DFT results

Q: What does HSE06 give for Al2GaIn3Sb6 (space group #6)?
A: The average volume per atom is 32.0 Å3/atom.

Q: What does PBEsol give for AuYBa2O6 (space group #225)?
A: The average volume per atom is 14.5 Å3/atom.

Q: What does WC give for LiRbGeF6 (space group #149) ((11-20)-plane biaxial strain: +3%)?
A: The average volume per atom is 16.4 Å3/atom.

Task: estimate the r2SCAN result for γ-MgH2 (+1.6% strain applied along the [010] axis).
Answer: average volume per atom 9.9 Å3/atom
In experiments on unstrained MgH2 (P42/mnm), the volume is 10.27 Å³/atom (diffraction).

Q: What does HSE06 give for CsCuSe (space group Cmcm)?
A: The average volume per atom is 37.6 Å3/atom.

Task: estimate the PBEsol result for Bi3Co2MnS6 (space group #12).
Answer: average volume per atom 19.6 Å3/atom

Q: What does r2SCAN give for Zn2Hg2MgS5 (space group #20)?
A: The average volume per atom is 22.6 Å3/atom.

Task: estimate the PET-OMat-S (machine-learned potential) result for PbZnMg (space group #194).
Answer: average volume per atom 23.0 Å3/atom

Q: What does HSE06 give for zinc-blende BeS (space group #216) ((111)-plane biaxial strain: -1.5%)?
A: The average volume per atom is 13.9 Å3/atom.

Task: estimate the r2SCAN result for Ca4GeTe2S3 (space group C2).
Answer: average volume per atom 26.8 Å3/atom

Task: estimate the PBEsol result for ikunolite (Bi4S3).
Answer: average volume per atom 27.4 Å3/atom
Measurements on Bi4S3 (R-3m) find a volume of 27.83 Å³/atom (diffraction).

Task: estimate the vdW-DF-C09 result for SnBa (space group #194).
Answer: average volume per atom 41.6 Å3/atom
Experiment gives SnBa (Cmcm) a volume of 38.53 Å³/atom (diffraction).

Q: What does r2SCAN give for CdHg3MgSe5 (space group Imm2)?
A: The average volume per atom is 28.8 Å3/atom.

Q: What does MACE-MPA-0+D3(BJ) (machine-learned potential) give for Hf2ZrSnS8 (space group P1)?
A: The average volume per atom is 21.9 Å3/atom.

Q: What does r2SCAN give for GaHgIr2 (space group #225)?
A: The average volume per atom is 15.6 Å3/atom.

Task: estimate the PET-OMat-S (machine-learned potential) result for Zr2HgAl (space group Amm2).
Answer: average volume per atom 20.9 Å3/atom